Simulation summary

We ran DFT-LDA on a 2D sheet of FeBr2 (+4% in-plane biaxial strain) and found that its net spin moment is 1.33 Bohr magnetons per atom.
When Na6SbBi [P-6m2] (+1% [1-100] uniaxial strain) is calculated with rVV10, the computed band-gap energy is 0.00 eV.
When Sc6CoTe2 [P-62m] is calculated with DFT-LDA, the atomic volume is 20.2 A^3/atom.
We ran PBE+D3(BJ) on GaBP2 [P3m1] ((0001) plane strained biaxially by +0.8%) (remark: without LO-TO splitting) and found that its highest optical phonon frequency at Γ is 709 cm⁻¹.
When Na3GdBr6 [R3] (+0.75% [0001] uniaxial strain) is calculated with HSEsol, the maximum spin magnetic moment on a single atom is 6.870 Bohr magnetons.
We ran DFT (PBE) on alpha-Si3N4 ((10-10) plane strained biaxially by +1.6%) and found that its conduction-band effective mass is 0.41 m0. In the lab, Si3N4 (amorphous) shows an electron mass of 0.5 m_e (film, approximate value).
We ran DFT (PBEsol) on HfSiZr2O8 [I-42m] and found that its ΔEf is -3.35 eV per atom.
When ordered AlAs0.5Sb0.5 [P3m1] is calculated with DFT (PBEsol), the second-order elastic constant C33 is 126.3 GPa and the second-order elastic constant C44 is 25.68 GPa.
When Y2RuMnO6 [Fm-3m] is calculated with DFT-LDA, the atomic volume is 10.7 A^3/atom.
We ran DFT-LDA on a sheet of CrTe2 (+1.6% uniaxial strain along a shortest lattice vector, other dimensions held) and found that its computed band-gap energy is 0.00 eV.
When Fe2CoPt [P2/m] (at the lattice parameters of Fe2CoNi) is calculated with DFT-LDA, the DOS near EF (about ±0.2 eV) is 1.343 states/eV per atom, the ⟨vF⟩ is 2.526 10⁵ m/s, the spin polarization near EF is -26.67 % and the maximum spin magnetic moment on a single atom is 2.262 Bohr magnetons.
When Sn2GeSb [Cm] is calculated with DFT (PBE), the DOS near EF (about ±0.2 eV) is 0.448 states/eV per atom and the ⟨vF⟩ is 9.373 10⁵ m/s.
We ran PET-MAD-S 1.6 (machine-learned potential) on ordered InP0.4As0.4Sb0.2 [Imm2] and found that its atomic volume is 28.5 A^3/atom.
We ran DFT (PBEsol) on Al3PAsBi [Imm2] and found that its calculated density is 4.444 g cm⁻³, its avg. NN distance rNN is 2.483 Å, its a is 4.117 Å, its b-axis lattice constant is 4.119 Å, its lattice constant c is 17.45 Å and its mean bond length between the Al site and its 4 nearest neighbours is 2.525 Å.
When ScLuF6 [P2/m] is calculated with LAK, the ΔEf is -4.41 eV per atom.
We ran DFT (PBE) on ordered Ba0.25Sr0.75Pb [Cm] ((001) plane strained biaxially by +0.5%) and found that its maximum distance from Pb to its first-shell neighbors is 3.865 Å and its strain along the (001) plane normal is -0.281 %.
When CuTaTe3 [Amm2] is calculated with PET-OMAD-S (machine-learned potential) (remark: without LO-TO splitting), the highest optical phonon frequency at Γ is 192 cm⁻¹.
When rutile SnO2 [P42/mnm] is calculated with GLLB-SC, the computed band-gap energy is 3.10 eV. In the lab, it shows a band gap of 3.8 eV (rutile, powder, UV-vis-NIR diffuse reflectance).
When hexagonal Ge2Sb2Te5 is calculated with HSE06@PBE, the computed band-gap energy is 0.42 eV. In experiments on it, the optical gap is 0.5 eV (hexagonal).
When BaCdF4 [R-3m] is calculated with GLLB-SC, the conduction-band effective mass is 0.67 m0.
When IrSn2 [Fm-3m] (at 2 GPa) is calculated with SevenNet-l3i5 (machine-learned potential), the atomic volume is 21.8 A^3/atom. In the lab, IrSn2 (Fm-3m) at ambient pressure shows a volume of 21.22 Å³/atom (diffraction).
When zinc-blende Si0.5Sn0.5 is calculated with revTPSS (remark: doubtful: it includes the strain energy of another functional's geometry), the energy relative to the C222 phase is -25.50 meV per atom.
When hexagonal GeSb4Te7 [P-3m1] is calculated with r2SCAN meta-GGA (remark: doubtful: the gap is so narrow that the bands may be crossed or inverted), the computed minimum direct band gap is 0.130 eV.
When TiO2 [P42/nmc] (at the lattice parameters of ZrO2) is calculated with DFT (PBE) (remark: without LO-TO splitting), the highest optical phonon frequency at Γ is 548 cm⁻¹. Experiment gives unstrained TiO2 (rutile, P42/mnm) a highest zone-centre phonon of 826 cm⁻¹ (Raman-active B2g mode).